Calculated properties

BaInBi (P63/mmc, no. 194) by WC -> wavenumber of the lowest-lying optical phonon at the Brillouin zone centre (negative if imaginary) -52.75 cm-1
ordered InSe0.75S0.25 (P3m1, no. 156) by HSE06 -> calculated Eg^dir 1.226 eV
Au2Al (P63/mmc, no. 194) by vdW-DF (remark: doubtful: it includes the strain energy of another functional's geometry) -> formation energy -0.2 eV atom⁻¹; vs expt.: Au2Al (γ): formation enthalpy -104.7 kJ/mol
Tl6VNbO8 (Amm2, no. 38), -0.8% biaxial strain in the (001) plane by PBE -> longest Tl–neighbour distance in the first coordination sphere 2.903 Å, out-of-plane strain normal to (001) 0.923 %
ordered CdS0.5Se0.5 (Pmn21, no. 31), on the lattice of Sn2SSe by r²SCAN+rVV10 -> average nearest-neighbor distance ⟨dNN⟩ 2.642 Å, avg. NN distance at the Cd site (3 neighbors) 2.689 Å
VCrSe2 (C2/m, no. 12), +1.2% uniaxial strain along [010] by PBE -> a-axis lattice constant 6.221 Å, cell length b 3.913 Å, lattice constant c 5.977 Å, crystal density 5.958 g/cm^3, average nearest-neighbor distance ⟨dNN⟩ 2.573 Å, shortest Cr–X distance (X in the first shell) 2.559 Å
In2AlP2Bi (P3m1, no. 156) by LDA -> calculated energy band gap 0.0 eV
SnSeTe, sheet, +1.2% biaxial strain in its plane by r2SCAN (remark: doubtful) -> E_vac − E_VBM 5.5 eV
In3GaAl2Sb6 (P-4m2, no. 115), +1% biaxial strain in the (001) plane by PBEsol -> a-axis lattice constant 4.533 Å, lattice constant c 18.68 Å, crystal density 5.184 g/cm^3, average nearest-neighbor distance ⟨dNN⟩ 2.721 Å, shortest Sb–X distance (X in the first shell) 2.688 Å, longest Sb–neighbour distance in the first coordination sphere 2.812 Å
Fe2GaB2 (Cmmm, no. 65) by LDA (VWN) -> net spin moment 0.5 μ_B/atom
ScAlO3 (R3c) by rigid-ion Morse (force field) -> atomic volume 10 Å³ per atom; vs expt.: ScAlO3 (Pnma): volume 9.30 Å³/atom (293 K, diffraction)
Mg3Zn2CdO6 (P31m, no. 157) by PBEsol -> atomic volume 13 Å³ per atom
PbZnSSe (P3m1), +3% uniaxial strain along [0001] by rev-vdW-DF2 -> atomic volume 25 Å³ per atom
Ba2FeSnO6 (P4/mmm, no. 123), -0.75% uniaxial strain along [001] by PBEsol -> a-axis lattice constant 4.061 Å, lattice constant c 7.917 Å, crystal density 6.935 g/cm^3, average nearest-neighbor distance ⟨dNN⟩ 2.123 Å, shortest Sn–X distance (X in the first shell) 2.030 Å, longest Sn–neighbour distance in the first coordination sphere 2.103 Å
Sn7Se6Te (C2/m, no. 12) by LDA -> compression modulus 57 GPa
Sc5AlN6 (P2/m, no. 10), -1% uniaxial strain along [001] by MACE-MPA-0 (machine-learned potential) -> total energy per atom referenced to zero strain 1.414 meV/atom, applied uniaxial stress (σ > 0 for tension) -4.136 GPa
Ge3Zr2TiO9 (Amm2) by SevenNet-0 (machine-learned potential) -> wavenumber of the lowest-lying optical phonon at the Brillouin zone centre (negative if imaginary) -253.0 cm-1
Li2PdH4 (I4/mmm) by PBEsol -> static dielectric constant 9
ordered YSc2.5Ga0.5N4 (P4/mmm, no. 123), +1% biaxial strain in the (001) plane by PBEsol -> a-axis lattice constant 4.634 Å, lattice constant c 8.944 Å, crystal density 5.052 g/cm^3, average nearest-neighbor distance ⟨dNN⟩ 2.202 Å, shortest Sc–X distance (X in the first shell) 2.173 Å, longest Sc–neighbour distance in the first coordination sphere 2.319 Å
Be2BiCl (P3m1, no. 156) by LDA (remark: doubtful; without LO-TO splitting) -> ω_max(Γ) 446 cm-1
In7N2P3As2 (Cm, no. 8), -1.5% biaxial strain in the (010) plane by GFN1-xTB (tight binding) -> atomic volume 23 Å³ per atom
delafossite CuTaN2 (R-3m) by TPSS -> harmonic average of the effective mass of holes over crystal directions 0.326 m0
Ba2CaTi3O9 (Amm2), -1.5% biaxial strain in the (001) plane by MACE-MPA-0+D3(BJ) (machine-learned potential) -> atomic volume 12 Å³ per atom
PbSnAs2 (R3m, no. 160) by r²SCAN+D3(BJ) -> crystal density 5.871 g/cm^3, average nearest-neighbor distance ⟨dNN⟩ 2.647 Å, a-axis lattice constant 4.142 Å, lattice constant c 27.16 Å, avg. NN distance at the Sn site (4 neighbors) 2.642 Å